DFT results

| Compound | Space group | System | measured | Functional | Remark | net magnetization [μ_B/atom] |
|---|---|---|---|---|---|---|
| WRuCoNi | Pmmm | - | - | WC | - | 0.2 |
| CoFe | R-3m | - | CoFe (CsCl type (B2), Pm-3m): saturation moment per atom = 2.35 μB (atomically ordered) | HSE06 | - | 2.5 |
| TaV2MoSe6 | R3 | at 5 GPa | - | PBEsol+SOC | doubtful | 0.3 |
| MnCo | Cmmm | - | - | PBEsol | not the ground state; doubtful | 0.4 |
| Cs2KMoCl6 | Fm-3m | - | - | DD-r²SCANH | - | 0.3 |
| TaNbMn | Imma | - | - | LDA | - | 0.3 |
| Cu2Ga2O5 | R3m | - | - | r2SCAN | - | 0.2 |
| Cr4PdGaS8 | F-43m | - | - | r2SCAN | - | 0.8 |
| full-Heusler Co2MnGa | - | +1.5% uniaxial strain along [111] | unstrained Co2MnGa (Fm-3m): saturation moment per atom = 1.035 μB (5 K, magnetometry) | LAK | - | 1.3 |
| ZrVO4 | Pc | - | - | PBEsol | - | 0.2 |
| NiFeS2 | P-4m2 | - | - | rVV10 | - | 0.0 |
| Ba2RuZnO6 | Fm-3m | +2% uniaxial strain along [111], other dimensions held | - | HSE06 | not the ground state | 0.2 |
| Mo2Co3Ag | P-6m2 | on the lattice of Mo2Co3Ni | - | r²SCAN-L | - | 0.4 |
| Ni5Ag | P4/mmm | - | - | optB88-vdW | - | 0.5 |
| Cs2VMnF6 | Fm-3m | - | - | PBEsol | - | 0.2 |
| Sc3CoPt2 | P4/mmm | - | - | LDA+SOC | - | 0.0 |
| 1T-VTe2 | P-3m1 | -4.5% biaxial strain in the (0001) plane | - | r²SCAN+D3(BJ)+SOC | - | 0.5 |
| Ir2CoNi | C2/m | - | - | LDA (VWN) | - | 0.5 |
| BaIrSiO6 | P312 | +2% uniaxial strain along [11-20] | - | optB86b-vdW | - | 0.2 |
| FeIr5 | Cmmm | +2.4% uniaxial strain along [100] | - | LDA | - | 0.0 |
| BaSrCoNiO6 | F-43m | - | - | HSE06 | - | 0.5 |
| MnRu2Ga | R-3m | - | - | vdW-DF2 | - | 0.0 |
| CaVO2 | R-3m | - | - | LDA | not the ground state | 0.4 |
| Sr6AlFeO2 | Fm-3m | - | - | LDA | - | 0.0 |
| Sc2IrCo | Fm-3m | - | - | r2SCAN | - | 0.1 |
| ZrFe5 | F-43m | - | - | LDA | - | 1.9 |
| Zr2FeRh | Cmmm | - | - | r2SCAN | - | 0.2 |
| MnInSn | Pmmm | - | - | r2SCAN | - | 0.0 |
| Mn2Fe2HfZrSi4 | C222 | +5.4% shear strain between [010] and [001] | - | HSE06 | - | 1.2 |
| Co2FeSi | Fm-3m | -1.2% uniaxial strain along [001] | unstrained Co2FeSi (full Heusler L21, Fm-3m): saturation moment per atom = 1.488 μB | HSEsol | - | 1.5 |
| EuIrCuZn | R3m | - | - | v2-sregTM | - | 1.7 |
| Rb2CrF5 | P4/mmm | +4.5% biaxial strain in the (001) plane | - | r2SCAN | - | 0.0 |